Calculated properties

| Crystal | Symmetry | Case | Method | Remark | Result | experiment |
|---|---|---|---|---|---|---|
| Ga6PNAs4 | Cm | - | PET-OMAD-S (machine-learned potential) | - | incompressibility 75 GPa | - |
| Mg2ZnS3 (11-20) | P-3m1 | 7.3 Å film | HSE06@PBE | - | CBM depth below vacuum 3.3 eV | - |
| Ge2SSe | P21/m | - | r2SCAN+rVV10+SOC | doubtful: it includes the strain energy of another functional's geometry | E_f -0.2 eV per atom | - |
| Ge2Si | Cmcm | (001) surface, 9.9 Å film, hydrogen-capped | DFT (PBE) | - | CBM depth below vacuum 3.9 eV | - |
| SnGe4SeTe4 | Cm | neutral point defect V_Ge (site 4 of 4), 30-atom cell, from the pure elements | rVV10 | - | formation energy 0.9 eV | - |
| CuCrS2 (copper chromium disulfide) | R3m | neutral point defect Cu_Cr, 28-atom cell | DFT (r2SCAN) | - | cell spin magnetic moment 16.04 μ_B; largest single-site spin moment (m_max) 3.020 μ_B | - |
| ZnSnSb2 | R3m | (11-20) surface, 8.9 Å film | DFT (LDA) | - | calculated band gap 0.0 eV | bulk ZnSnSb2 (I-42d): band gap = 0.4 eV |
| W3Ti2SiC6 | P-62m | - | MACE-MPA-0 (machine-learned potential) | - | incompressibility 216 GPa | - |
| CoPdGe | P4/nmm | - | DFT (LDA) | - | density of electronic states g(E) within roughly 0.2 eV on either side of the Fermi level 1.031 states/eV per atom; spin polarization P close to the Fermi level -43.53 %; largest single-site spin moment (m_max) 0.381 μ_B | - |
| WMoN2 | P3m1 | - | DFT (PBEsol) | - | volume 12 Å³/atom | - |
| Al5P4As | R3m | - | DFT (LDA) | - | electron band mass 0.33 m_0 | - |
| TiNbO4 | - | (010)-cut slab, about 10 Å thick ({110} on the underlying tetragonal axes) | DFT (LDA) | - | density of electronic states g(E) within roughly 0.2 eV on either side of the Fermi level 0.554 states/eV per atom | - |